First-principles data

[PET-OMAD-S (machine-learned potential)] Nb2VB4 in Immm: shear modulus (Hill average) = 186.8 GPa, Young's modulus (Hill average) = 447.3 GPa, Poisson's ratio (Hill average) = 0.197, longitudinal speed of sound in a polycrystal = 8.531 km/s, transverse speed of sound in a polycrystal = 5.239 km/s, elastic Debye temperature = 805.6 K
[PET-OMAD-S+D3(BJ) (machine-learned potential)] HfOsIrAl in F-43m: shear modulus (Hill average) = 124.2 GPa, Young's modulus (Hill average) = 318.3 GPa, elastic constant C11 = 389.7 GPa, elastic constant C12 = 169.6 GPa, elastic constant C44 = 134.6 GPa, Poisson's ratio (Hill average) = 0.282
[PET-MAD-S 1.6+D3(BJ) (machine-learned potential)] AgCuGa2Se4 in I-42m: shear modulus (Hill average) = 21.33 GPa, Young's modulus (Hill average) = 57.50 GPa, elastic constant C11 = 78.06 GPa, elastic constant C12 = 53.55 GPa, elastic constant C13 = 54.52 GPa, elastic constant C33 = 85.69 GPa
[GGA-PBEsol] Ca2Li2SeTeF2 in P4mm: shear modulus (Hill average) = 29.38 GPa, Young's modulus (Hill average) = 73.75 GPa, elastic constant C11 = 103.8 GPa, elastic constant C12 = 20.23 GPa, elastic constant C13 = 32.01 GPa
[SevenNet-0 (machine-learned potential)] CsZn2BO3Cl2 in R32: shear modulus (Hill average) = 11.12 GPa, Young's modulus (Hill average) = 29.60 GPa, elastic constant C11 = 73.95 GPa, elastic constant C12 = 32.59 GPa, elastic constant C13 = 17.50 GPa, elastic constant C33 = 25.74 GPa
[GGA-PBEsol] Au2ZnSiTe4 in I-4: shear modulus (Hill average) = 20.58 GPa, Young's modulus (Hill average) = 55.18 GPa, elastic constant C11 = 76.36 GPa, elastic constant C12 = 49.04 GPa, elastic constant C13 = 49.19 GPa, elastic constant C33 = 71.31 GPa
[PET-OMat-S (machine-learned potential)] BaYPd2P2 in P-3m1: shear modulus (Hill average) = 31.06 GPa, Young's modulus (Hill average) = 82.97 GPa, elastic constant C11 = 145.9 GPa, elastic constant C12 = 92.24 GPa, elastic constant C13 = 49.53 GPa, elastic constant C33 = 108.2 GPa
[SevenNet-0 (machine-learned potential)] BaPt2Al2 in I4/mmm: shear modulus (Hill average) = 16.34 GPa, Young's modulus (Hill average) = 45.61 GPa, elastic constant C11 = 86.33 GPa, elastic constant C12 = 52.13 GPa, elastic constant C13 = 75.05 GPa, elastic constant C33 = 118.8 GPa
[PET-OMAD-S (machine-learned potential)] B4AsP3 in Cm: shear modulus (Hill average) = 126.3 GPa, Young's modulus (Hill average) = 297.1 GPa, highest zone-centre vibration of the computed cell = 768.7 cm⁻¹, energy of mixing from BP and BAs in the P63mc structure = 13.15 meV/atom, Poisson's ratio (Hill average) = 0.176, Vickers hardness (empirical estimate) = 19.07 GPa
[PET-OMat-S (machine-learned potential)] Ba2MnO3 in Immm: shear modulus (Hill average) = 34.95 GPa, Young's modulus (Hill average) = 86.75 GPa, Poisson's ratio (Hill average) = 0.241, longitudinal speed of sound in a polycrystal = 4.211 km/s, transverse speed of sound in a polycrystal = 2.460 km/s, elastic Debye temperature = 309.4 K
[PET-OMAD-S (machine-learned potential)] TaW7 in P4/mmm: shear modulus (Hill average) = 111.3 GPa, Young's modulus (Hill average) = 294.9 GPa, elastic constant C11 = 429.8 GPa, elastic constant C12 = 198.8 GPa, elastic constant C13 = 209.4 GPa, elastic constant C33 = 419.8 GPa
[SevenNet-0 (machine-learned potential)] Mg2Nb2S7 in C2/m: shear modulus (Hill average) = 12.84 GPa, Young's modulus (Hill average) = 34.85 GPa, Poisson's ratio (Hill average) = 0.357, longitudinal speed of sound in a polycrystal = 4.580 km/s, transverse speed of sound in a polycrystal = 2.158 km/s, elastic Debye temperature = 246.9 K
[PET-OMAD-S (machine-learned potential)] SrYGa in I4/mmm: shear modulus (Hill average) = 17.24 GPa, Young's modulus (Hill average) = 44.09 GPa, elastic constant C11 = 59.63 GPa, elastic constant C12 = 11.72 GPa, elastic constant C13 = 24.49 GPa, elastic constant C33 = 59.72 GPa
[MACE-MPA-0 (machine-learned potential)] Ba2Ag3Ga in Pmm2: shear modulus (Hill average) = 14.55 GPa, Young's modulus (Hill average) = 37.17 GPa, Poisson's ratio (Hill average) = 0.278, longitudinal speed of sound in a polycrystal = 2.779 km/s, transverse speed of sound in a polycrystal = 1.542 km/s, elastic Debye temperature = 164.2 K
[MACE-MPA-0 (machine-learned potential)] Mn2CoAl in P4mm: shear modulus (Hill average) = 91.67 GPa, Young's modulus (Hill average) = 221.8 GPa, elastic constant C11 = 203.0 GPa, elastic constant C12 = 83.56 GPa, elastic constant C13 = 97.51 GPa, elastic constant C33 = 183.8 GPa
[PET-OMAD-S (machine-learned potential)] ZnScAlSe3Te in P1: shear modulus (Hill average) = 11.66 GPa, Young's modulus (Hill average) = 31.15 GPa, Poisson's ratio (Hill average) = 0.336, longitudinal speed of sound in a polycrystal = 3.252 km/s, transverse speed of sound in a polycrystal = 1.616 km/s, elastic Debye temperature = 180.7 K
[MACE-MPA-0 (machine-learned potential)] LiZnPSe4 in I-4: shear modulus (Hill average) = 10.32 GPa, Young's modulus (Hill average) = 26.85 GPa, elastic constant C11 = 36.41 GPa, elastic constant C12 = 11.72 GPa, elastic constant C13 = 18.99 GPa, elastic constant C33 = 30.56 GPa
[GGA-PBEsol] In2Ga3BP6 in Pmm2: shear modulus (Hill average) = 46.89 GPa, Young's modulus (Hill average) = 118.9 GPa, Poisson's ratio (Hill average) = 0.268, Vickers hardness (empirical estimate) = 7.081 GPa, longitudinal speed of sound in a polycrystal = 5.820 km/s
[GGA-PBEsol] PbSnSSe in P2/m: shear modulus (Hill average) = 32.09 GPa, Young's modulus (Hill average) = 81.11 GPa, Poisson's ratio (Hill average) = 0.264, longitudinal speed of sound in a polycrystal = 3.785 km/s, transverse speed of sound in a polycrystal = 2.144 km/s, elastic Debye temperature = 239.7 K
[rVV10] BiSb3Te6 in Pm: shear modulus (Hill average) = 19.94 GPa, Young's modulus (Hill average) = 50.06 GPa, highest zone-centre vibration of the computed cell = 151.1 cm⁻¹, energy of mixing from Sb2Te3 and Bi2Te3 in the R-3m structure = 1.058 meV/atom, Poisson's ratio (Hill average) = 0.255; vs lab value: BiSb3Te6 (alloy, R-3m): shear modulus = 20 GPa (ultrasonic pulse-echo), Poisson's ratio = 0.28 (ultrasonic pulse-echo); Bi0.5Sb1.5Te3 (alloy, R-3m): Young's modulus = 40.1 GPa (polycrystal, mechanically alloyed, spark plasma sintered, nanoindentation)
[PET-OMAD-S (machine-learned potential)] CsCl-type NiIn: shear modulus (Hill average) = 38.71 GPa, Young's modulus (Hill average) = 105.3 GPa, elastic constant C11 = 150.9 GPa, elastic constant C12 = 113.1 GPa, elastic constant C44 = 62.35 GPa, highest zone-centre vibration of the computed cell = 202.1 cm⁻¹
[GGA-PBEsol] Fr2K2OBrCl in I4mm: shear modulus (Hill average) = 5.22 GPa, Young's modulus (Hill average) = 13.86 GPa, highest zone-centre vibration of the computed cell = 244.2 cm⁻¹, energy of mixing from Fr2K2OBr2 and Fr2K2OCl2 in the I4/mmm structure = 1.315 meV/atom, Poisson's ratio (Hill average) = 0.326
[PET-OMat-S (machine-learned potential)] Ta4V2N3 in C2/m: shear modulus (Hill average) = 107.0 GPa, Young's modulus (Hill average) = 282.2 GPa, highest zone-centre vibration of the computed cell = 634.9 cm⁻¹, energy of mixing from Ta2N and V2N in the P-31m structure = 45.26 meV/atom, Poisson's ratio (Hill average) = 0.318, longitudinal speed of sound in a polycrystal = 5.617 km/s
[MACE-MPA-0 (machine-learned potential)] TaMoIrPt in Pmmm: shear modulus (Hill average) = 142.3 GPa, Young's modulus (Hill average) = 367.5 GPa, Poisson's ratio (Hill average) = 0.291, longitudinal speed of sound in a polycrystal = 5.233 km/s, transverse speed of sound in a polycrystal = 2.843 km/s, elastic Debye temperature = 377.5 K
[MACE-MPA-0 (machine-learned potential)] NaSrLaBr6 in P3: shear modulus (Hill average) = 13.39 GPa, Young's modulus (Hill average) = 34.92 GPa, elastic constant C11 = 43.89 GPa, elastic constant C12 = 19.23 GPa, elastic constant C13 = 24.36 GPa, elastic constant C33 = 43.51 GPa
[GFN1-xTB (tight binding)] ordered GaP0.25As0.5Sb0.25 in P-42m: shear modulus (Hill average) = 27.93 GPa, Young's modulus (Hill average) = 72.48 GPa, elastic constant C11 = 86.38 GPa, elastic constant C12 = 45.68 GPa, elastic constant C13 = 46.53 GPa, elastic constant C33 = 86.76 GPa
[PET-MAD-S 1.6 (machine-learned potential)] B5N3Sb2 in Imm2: shear modulus (Hill average) = 55.60 GPa, Young's modulus (Hill average) = 138.4 GPa, Poisson's ratio (Hill average) = 0.245, longitudinal speed of sound in a polycrystal = 5.622 km/s, transverse speed of sound in a polycrystal = 3.268 km/s, elastic Debye temperature = 487.9 K
[SevenNet-l3i5 (machine-learned potential)] Pd6Pt2Ag in Immm: shear modulus (Hill average) = 48.83 GPa, Young's modulus (Hill average) = 134.0 GPa, highest zone-centre vibration of the computed cell = 173.1 cm⁻¹, energy of mixing from Pt8Ag and Pd8Ag in the I4/mmm structure = -21.49 meV/atom, Poisson's ratio (Hill average) = 0.372, longitudinal speed of sound in a polycrystal = 4.243 km/s
[PET-MAD-S 1.6 (machine-learned potential)] CaIn2SiGe in C2/m: shear modulus (Hill average) = 29.31 GPa, Young's modulus (Hill average) = 73.85 GPa, highest zone-centre vibration of the computed cell = 288.3 cm⁻¹, energy of mixing from CaIn2Ge2 and CaIn2Si2 in the P-3m1 structure = -0.890 meV/atom, Poisson's ratio (Hill average) = 0.260, longitudinal speed of sound in a polycrystal = 4.276 km/s
[PET-OMat-S (machine-learned potential)] Li2HgSnTeSe3 in Cm: shear modulus (Hill average) = 12.66 GPa, Young's modulus (Hill average) = 33.09 GPa, Poisson's ratio (Hill average) = 0.307, longitudinal speed of sound in a polycrystal = 2.994 km/s, transverse speed of sound in a polycrystal = 1.581 km/s, elastic Debye temperature = 172.1 K
[rVV10] CuC4N3 in Ima2: shear modulus (Hill average) = 9.03 GPa, Young's modulus (Hill average) = 25.06 GPa, Poisson's ratio (Hill average) = 0.388
[SevenNet-l3i5 (machine-learned potential)] Sr2AuCu in Fm-3m: shear modulus (Hill average) = 12.65 GPa, Young's modulus (Hill average) = 33.52 GPa, elastic constant C11 = 53.57 GPa, elastic constant C12 = 20.92 GPa, elastic constant C44 = 10.66 GPa, Poisson's ratio (Hill average) = 0.324